formula, symmetry, system, theory, remark, result, expt.
Au-Cu-Sn compound AuCuSn2, "P-3m1, #164", -, DFT-PBEsol, -, mean density of states in a window of roughly ±0.2 eV centred on EF 0.325 states/eV per atom; mean Fermi speed 11.49 10⁵ m/s; polycrystalline shear modulus in the Voigt-Reuss-Hill approximation 32.18 GPa; polycrystalline Young's modulus (Hill) 86.50 GPa; elastic stiffness c11 122.2 GPa; elastic stiffness c12 82.15 GPa, -
ordered In0.5Ga0.5Sb(11-20) slab, "P3m1, #156", 8.9 Å film, r²SCAN+rVV10, -, theoretical band gap 1.1 eV, "bulk In0.5Ga0.5Sb (alloy, F-43m): band gap = 0.43 eV"
InBaBO3F2, "P-62c, #190", "Be incorporated on the B sublattice (BeB), 1 in 6", DFT-PBEsol, -, net spin magnetic moment per cell 0.999 μ_B; largest atomic spin magnetic moment 0.100 μ_B, -
Ga5Sb2P2As, Pm, -, DFT-PBE, doubtful: it includes the strain energy of another functional's geometry, formation enthalpy -0.2 eV atom⁻¹, -
ordered Cd0.2Zn0.8S, "Cm, #8", "neutral Cd on the Zn site (CdZn) (site 1 of 4), 30-atom cell", HSE06@PBE, -, theoretical maximum gap around the Fermi energy 2.719 eV; theoretical electronic gap between occupied and empty levels 2.719 eV, "Cd0.2Zn0.8S (alloy, F-43m): band gap = 3.25 eV (film, 190 nm, optical absorption)"
ordered Mg0.5Zn0.5S0.5Se0.5, "Pmm2, #25", "Sb incorporated on the Zn sublattice (SbZn), 1 in 8", DFT-PBE, -, "cell length a 4.121 Å; lattice parameter b 4.041 Å; lattice parameter c 5.741 Å; doped-site bond distance d_avg, averaged over the 4 nearest neighbours 2.807 Å; relative variation of the volume per atom 2.294 %", -
Mg3ZnCl8, P1, -, LAK, doubtful: it includes the strain energy of another functional's geometry, enthalpy of mixing ΔH_mix from the Pna21 end members ZnCl2 and MgCl2 0.571 meV atom⁻¹, -
Ge2SnN4, "R3m, #160", -, DFT-PBE, doubtful, hole effective mass (harmonic mean over directions) 0.885 m_e, -
TaHfS2Te2, "P2/m, #10", "2D sheet, 1 layer", optB86b-vdW, -, mean density of states in a window of roughly ±0.2 eV centred on EF 0.518 states/eV per atom, -
copper antimonide (Cu2Sb), -, "(001)-oriented slab, about 12 Å thick, with Pb for the outermost Sb", DFT-PBE, -, mean density of states in a window of roughly ±0.2 eV centred on EF 0.377 states/eV per atom, -
W2MoSi6, Fmmm, "(001) surface, 13.6 Å film", rev-vdW-DF2, -, mean density of states in a window of roughly ±0.2 eV centred on EF 0.404 states/eV per atom, -
rock-salt HfC, Fm-3m, "(001) surface, 16.3 Å film", DFT (LDA), -, vacuum work function 4.5 eV, HfC (Fm-3m): work function = 3.4 eV
ordered Mg0.5Zn0.25Hg0.25Se0.25Te0.75, "Pm, #6", -, r²SCAN+D3(BJ), doubtful: it includes the strain energy of another functional's geometry, formation enthalpy -0.7 eV atom⁻¹, -
ordered GaTe0.5Se0.5, "Cm, #8", -, PBE+D3(BJ), -, cell length a 10.55 Å; lattice parameter b 3.988 Å; lattice parameter c 5.209 Å; D_calc 5.462 g/cm³; mean distance to the closest neighbouring atom 2.540 Å; β angle of the conventional unit cell 106.3 °, -
cobalt nickel silicide (Co2NiSi6), "I4/mmm, #139", "(100) facet, 3.8 Å film", DFT-PBE, -, vacuum work function 4.8 eV, -
RuFe2Ni, P4/mmm, -, DFT (r2SCAN), -, magnetic moment per atom 2.1 μB/atom, -
Mo3TeSe5, -, 2D sheet, PW91, doubtful, ionization potential (IP) 5.1 eV, -
tantalum tin sulfide (TaSnS4), -, "Y incorporated on the Ta sublattice (YTa) in a sheet, 1 in 6", DFT (r2SCAN), doubtful, substitution energy E_sub -2.7 eV, -
Pt-Ag-Cu-Zn compound PtAgCuZn, "Pmm2, #25", "(110) facet, 11.2 Å film", PET-MAD-S 1.6 (machine-learned potential), -, surface energy γ 1.1 J/m², -
ZrTiN2Cl2, P2/m, "sheet, 2 layers", LDA+U, -, ionization potential (IP) 6.9 eV, -
titanium niobium carbide (TiNbC2), "R-3m, #166", "(11-20) facet, 7.7 Å film", DFT (r2SCAN), -, mean density of states in a window of roughly ±0.2 eV centred on EF 0.328 states/eV per atom, -
Nb-Al compound NbAl3, -, "(100)-oriented slab, about 8 Å thick, with Ga for the outermost Al", DFT-PBEsol, -, vacuum work function 4.4 eV, -
WSiC2, "P3m1, #156", "neutral Si on the W site (SiW) (site 1 of 2), 32-atom cell, from the pure elements", SevenNet-l3i5 (machine-learned potential), -, E_form -0.8 eV, -
Ga3AlN2P2, Cm, "(010) surface, 7.0 Å film", PET-MAD-S 1.6+D3(BJ) (machine-learned potential), -, surface energy γ 1.1 J/m², -
cubic ScN, -, "W incorporated on the Sc sublattice (WSc), 1 in 16", DFT-PBE, -, substitution energy E_sub 2.8 eV, -
Ru-Co compound Ru4Co3, "R-3m, #166", "(11-20) facet, 6.5 Å film", DFT-PBEsol, -, magnetic moment per atom 0.6 μB/atom, -
ZrSSe, "C2/m, #12", "2D sheet, 1 layer", PBE+D3(BJ), -, electron affinity χ 5.3 eV, -
OsPtO4, Cmmm, -, DFT-PBE, -, formation enthalpy -0.7 eV atom⁻¹, -
copper aluminum sulfide (CuAl2S4), -, "Zn incorporated on the Al sublattice (ZnAl) (4-fold site) in a sheet, 1 in 8", DFT-PBEsol, -, "cell length a 3.533 Å; out-of-plane distance between the outermost atoms 9.129 Å; doped-site bond distance d_avg, averaged over the 4 nearest neighbours 2.290 Å; relative change in area per atom -0.592 %", -
CuPt-type In0.5Ga0.5As, -, "neutral As on the Ga site (AsGa), 28-atom cell, from the pure elements", MS2, doubtful: it includes the strain energy of another functional's geometry, E_form 1.9 eV, -
tantalum oxide (Ta2O5), -, "(010)-oriented slab, about 13 Å thick", HSE03, -, theoretical band gap 2.0 eV, -
Ir-Co compound IrCo, "C2/m, #12", "(001) facet, 12.9 Å film", RPBE, -, mean density of states in a window of roughly ±0.2 eV centred on EF 1.446 states/eV per atom; spin polarization near EF -15.72 %; largest atomic spin magnetic moment 1.645 μ_B, -